KGa2PS6 (P1) / HSE06 hybrid DFT / volume per atom: 24.2 Å3/atom
Ag2MgMnO4 (P2/m) / r2SCAN+U / volume per atom: 11.8 Å3/atom
SrSiO3 (P-1) / r2SCAN meta-GGA / volume per atom: 14.2 Å3/atom [experiment: SrSiO3 (C2/c): volume = 14.87 Å³/atom (293 K, diffraction)]
Sn5Se4 (P2_1/c) / r2SCAN+rVV10 / volume per atom: 28.8 Å3/atom